Calculated properties

Au3Ag2 (No. 12), under biaxial strain of -2.4% in the (001) plane; DFT-PBEsol; average volume per atom: 17 Å³/atom
thortveitite (Sc2Si2O7), under biaxial strain of +3% in the (100) plane; rigid-ion Morse (force field); average volume per atom: 12 Å³/atom; vs experiment: unstrained Sc2Si2O7 (C2/m): volume 11.47 Å³/atom (diffraction)